Simulation summary

When T′-lanthanum copper oxide in #139 is calculated with r2SCAN+D4, the calculated band gap is 0.0 eV.
When Ag2ClBr in R-3m (-3% biaxial strain in the (0001) plane) is calculated with PBE0@PBE, the calculated band gap is 2.8 eV.
When hafnium molybdenum sulfide (HfMoS5) in #31 (with the lattice vectors of TiMoS5) is calculated with PBE, the calculated band gap is 0.0 eV.
When BaCaTi2O6 in P4/mmm (on the lattice of BaSrTi2O6) is calculated with r2SCAN, the calculated band gap is 2.2 eV.
We ran LDA on cubic diamond (carbon) and found that its calculated band gap is 4.3 eV. Experimentally, it has a band gap of 5.4 eV (diamond, 298 K).
When Al4Zr2C5 in R-3m (-0.75% biaxial strain in the (0001) plane) is calculated with r2SCAN, the calculated band gap is 0.0 eV.
When BiTl2SbS4 in #12 (shear strain of +1.5% between the [100] and [010] directions) is calculated with HSE06, the calculated band gap is 0.4 eV.
We ran HSEsol on aluminium nitride (AlN) (with the lattice vectors of GaN) and found that its calculated band gap is 4.8 eV. Experimentally, unstrained AlN (wurtzite, P63mc) has a band gap of 6.2 eV (298 K).
When cubic lead(II) titanate in #221 is calculated with RPBE, the calculated band gap is 1.7 eV.
When tungsten molybdenum nitride (W2MoN3) in #187 (-1% equibiaxial strain in (0001)) is calculated with PBE, the calculated band gap is 0.0 eV.
We ran optB88-vdW on B2NAs in #156 (at a pressure of 2 GPa) and found that its calculated band gap is 0.0 eV.
We ran HSE06@PBE on SrZrO3 in Amm2 and found that its calculated band gap is 5.4 eV.
We ran HSE06@PBE on sodium gallium selenide (NaGaSe2) in #140 (with the lattice vectors of NaGaTe2) and found that its calculated band gap is 2.1 eV.
When AlB3N4 in #44 (at a pressure of 4.5 GPa) is calculated with GFN1-xTB (tight binding), the calculated band gap is 0.5 eV.
When Cd4SiS6 in #9 (shear strain of +1.5% between the [010] and [001] directions) is calculated with PBEsol, the calculated band gap is 1.4 eV. Experiment gives unstrained Cd4SiS6 (monoclinic, Cc) a band gap of 2.75 eV.
When AlGaNAs in #8 (Cm atomic arrangement with 50% mixed pairs) is calculated with PBE, the calculated band gap is 0.0 eV.
We ran HSE03 on barium zirconium titanium oxide (Ba2ZrTiO6) in #99 (-2% axial strain in the [100] direction) and found that its calculated band gap is 3.8 eV. In experiments on unstrained Ba2ZrTiO6 (alloy, Pm-3m), the band gap is 3.3 eV (diffuse reflectance).
When barium niobium tin oxide (Ba2NbSnO6) in #123 (+1.6% equibiaxial strain in (110), other strain components zero) is calculated with revTPSS, the calculated band gap is 0.0 eV.
When wurtzite carborundum is calculated with HSE06@PBE, the calculated band gap is 3.2 eV. Measurements on it find a band gap of 3.33 eV (optical).
We ran WC on ordered Ge0.5Si0.5O2 in #65 and found that its calculated band gap is 3.0 eV.
When Ru2Mo intermetallic in #15 is calculated with LDA, the calculated band gap is 0.0 eV.
We ran r2SCAN0 on HfTi3O8 in P2 and found that its calculated band gap is 5.3 eV.
When SiO2 in P6422 (+1% uniaxial strain along [11-20]) is calculated with LAK, the calculated band gap is 6.0 eV. Measurements on unstrained SiO2 (quartz, P3121) find a band gap of 9.0 eV (approximate).
When Sc2Sb2SeTe5 in R3m is calculated with optB88-vdW, the calculated band gap is 0.2 eV.